DFT (PBEsol) run on Si5C3Ge2 [C2, No. 5] finished: frequency of the lowest Γ-point optical mode (negative values denote imaginary frequencies) = 164.6 cm-1
DFT (PBE) run on VZrCN [P3m1, No. 156], substitutional P impurity at the N site, 25% P doping finished: density of states within about 0.4 eV of the Fermi energy = 0.625 states/eV per atom
MS2 run on rock-salt ZnO [Fm-3m], (001) surface, 8.5 Å film finished: ionization potential = 5.17 eV [measured: ZnO (P63mc): ionisation energy 7.82 eV (photoemission threshold)]
DFT (LDA) run on GeSi2 [C2/m], (100) surface, 11.7 Å film, hydrogen-capped finished: ionization potential = 4.68 eV
DFT (PBEsol) run on InAlN2(010) slab [Pmc21, No. 26], film thickness 5.8 Å finished: mean nearest-neighbour (NN) spacing = 1.918 Å, film thickness (nucleus to nucleus) = 3.618 Å, shortest interatomic contact = 1.867 Å
WC run on MgAg6Cl8 [I4/mmm], S substituting for Cl (6-fold site), 1 in 16 (remark: doubtful: it includes the strain energy of another functional's geometry) finished: substitution energy = 1.33 eV
MACE-MPA-0 (machine-learned potential) run on SrCo2As2 [I4/mmm, No. 139], neutral missing Co atom, 25-atom supercell, referenced to the pure elements finished: E_form = 0.53 eV
DFT (PBEsol) run on Cu3Ge [P-6m2, No. 187], substitutional As impurity at the Ge site, 1 of 9 replaced finished: density of states within about 0.4 eV of the Fermi energy = 0.331 states/eV per atom
DFT (PBE) run on MoCoSi(110) slab [F-43m, No. 216], film thickness 9.8 Å finished: mean nearest-neighbour (NN) spacing = 2.332 Å, film thickness (nucleus to nucleus) = 8.040 Å, shortest interatomic contact = 2.245 Å
DFT (PBEsol) run on Ru, (0001) film, about 13 Å thick finished: lattice parameter a = 2.692 Å, mean nearest-neighbour (NN) spacing = 2.584 Å, thickness excluding van der Waals radii = 10.46 Å
DFT (PBE) run on layered hexagonal AlN finished: mean atomic volume = 9.9 Å3/atom [measured: AlN (P63mc): volume 10.43 Å³/atom (diffraction)]
DFT (PBE) run on FeB-type TiSi [Pnma], (010) surface, 7.2 Å film (remark: doubtful: it includes the strain energy of another functional's geometry) finished: surface energy γ = 1.94 J m-2